First-principles data

| Formula | Symmetry | System | expt. | Functional | Result |
|---|---|---|---|---|---|
| beta-Si3N4 | P63/m | -2.4% uniaxial strain along [0001] | Si3N4 (β, P63/m): refractive index 2.11 (at 589 nm, greatest principal value, depends strongly on additives or impurities); unstrained Si3N4 (P63/m): electronic permittivity 4 | PBEsol | lowest optical phonon at the zone centre (negative if imaginary) 179.1 cm⁻¹; mean electronic relative permittivity 4.292; long-wavelength refractive index (mean over directions) 2.072; birefringence (extraordinary less ordinary index) 0.001 |
| pyrite-type LiO₂ | - | - | - | r2SCAN-L | calculated band gap 0.00 eV |
| Ba₅Hg | C2/m, no. 12 | - | - | PBEsol | calculated band gap 0.00 eV |
| SiI₃ | R-3, no. 148 | - | - | vdW-DF2 | elastic constant C13 4.78 GPa; elastic constant C33 20.78 GPa; elastic constant C44 3.82 GPa; Poisson's ratio (Hill average) 0.276 |